GGA-PBE gives the (111) surface of Au3Cd [Pm-3m] (4.9 Å film) (remark: doubtful) a distance between the top and bottom atomic planes of the slab of 2.645 angstrom.
PBE+D3(BJ) gives a sheet of BiSbTe3 [R3m] (2 layers) (remark: doubtful) an ionization potential of 4.78 eV.
DFT-LDA predicts that the (101) facet of Ga4Ti2Y [#139] (4.2 Å thick layer) has a nearest-neighbor distance averaged over all atoms of 2.593 angstrom, a distance between the top and bottom atomic planes of the slab of 2.321 angstrom and a shortest interatomic distance d_min of 2.533 angstrom.
GGA-PBE predicts that the (100) facet of Sn2Pb2Ga [#13] (18.3 Å thick layer) has a work function Φ of 3.90 eV.
GGA-PBE predicts that SnZnN2 [#160] has a lattice parameter a of 3.425 angstrom and a unit cell dimension c of 16.63 angstrom.
GGA-PBE gives Br substituting for Te in a sheet of GaTe (1 in 18) a lattice parameter a of 4.147 angstrom, a thickness t measured between outermost atomic centres of 5.067 angstrom, a ⟨d_NN⟩ (dopant site, 3-fold coordination) of 2.727 angstrom and a per-atom area change ΔA/A_0 of 0.617 %.
DFT-LDA predicts that P substituting for C in SiC [I-4m2] (under +1% of biaxial strain in the (001) plane, 1 in 16) (remark: doubtful: it includes the strain energy of another functional's geometry) has a substitutional energy of 1.62 eV.
r²SCAN+D3(BJ) predicts that W3NbS7Se [#156] has a lattice parameter a of 3.222 angstrom and a unit cell dimension c of 24.79 angstrom.
GGA-PBEsol gives the (11-20) facet of Sn2K2CTe [#156] (5.7 Å thick layer) a surface energy of 0.09 J m-2.
GGA-PBEsol gives the (11-20) facet of VAlC2 [#186] (8.2 Å thick layer) a conduction band minimum below the vacuum level of 4.13 eV.
optB88-vdW gives Ga7Te10 [R32] a calculated width of the largest electronic gap close to E_F of 0.870 eV and a calculated E_LUMO − E_HOMO of 0.870 eV.
GGA-PBE predicts that ordered Sn0.125Si0.375Ge0.5 [#215] has an isotropic shear modulus μ (Hill approximation) of 46.61 GPa, a Young's modulus E in the Hill approximation of 112.7 GPa and a mixing enthalpy with respect to F-43m SnGe and F-43m SiGe of 41.22 meV atom⁻¹.
PBEsol0 predicts that In2Ga3BAl2P8 [#6] (remark: doubtful: it includes the strain energy of another functional's geometry) has a mixing enthalpy with respect to Amm2 InGa2AlP4 and Amm2 InB2AlP4 of 22.62 meV atom⁻¹.
rVV10 gives a sheet of MnFeSSe [Pmm2] (1 layer) (remark: doubtful) a nearest-neighbor distance averaged over all atoms of 2.264 angstrom, a thickness t measured between outermost atomic centres of 2.860 angstrom, a lattice parameter a of 3.593 angstrom and a b lattice parameter of 3.611 angstrom.
GGA-PBEsol gives the (100) surface of CsAg3S2 [C2/m] (14.6 Å film) an ionization potential of 4.02 eV.
GGA-PBEsol predicts that a Ga_Ni center (next to 6 Cu and 6 Ni) in Cu3Ni2Co [#156] (dopant: Ga, 12.5%) has a lattice parameter a of 2.485 angstrom, a unit cell dimension c of 12.29 angstrom, a ⟨d_NN⟩ (dopant site, 12-fold coordination) of 2.508 angstrom and a relative change in volume per atom of 1.254 %.
MACE-MPA-0 (machine-learned potential) predicts that a Ge_Si^× center in ordered Ge1.5Si1.5N4 [#174] (28 atoms per supercell, pure elements as reference) has a defect formation enthalpy ΔH_f of 2.55 eV.
GGA-PBEsol predicts that an In_Zn center in Al2ZnO4 [#141] (substituted fraction x = 1/4) has a lattice parameter a of 5.802 angstrom, a unit cell dimension c of 8.209 angstrom, a ⟨d_NN⟩ (dopant site, 4-fold coordination) of 2.085 angstrom and a relative change in volume per atom of 4.094 %.
HSE gives the (100) facet of ReGe2 [#12] (16.0 Å thick layer) a work function Φ of 4.77 eV.
PET-MAD-S 1.6 (machine-learned potential) gives La2SSe2 [#187] a mean atomic volume of 34.8 A^3/atom.
HSE06@PBE gives the (100) surface of HInO2 [Pmn21] (6.6 Å film) a calculated VBM–CBM gap of 3.39 eV. In experiments on HInO2 (Pmn21), the optical gap is 3.7 eV (at an unstated temperature, by diffuse reflectance, on a powder).
GGA-PBE gives VHfGe [#139] a mean atomic volume of 16.7 A^3/atom.
r²SCAN gives Ni substituting for Mo in Mo [Im-3m] (1 in 32) (remark: doubtful: it includes the strain energy of another functional's geometry) a substitutional energy of 0.94 eV.
r²SCAN predicts that TlInPb2I6 [Amm2] has a max. Γ phonon freq. (computed cell) of 103.9 cm^-1.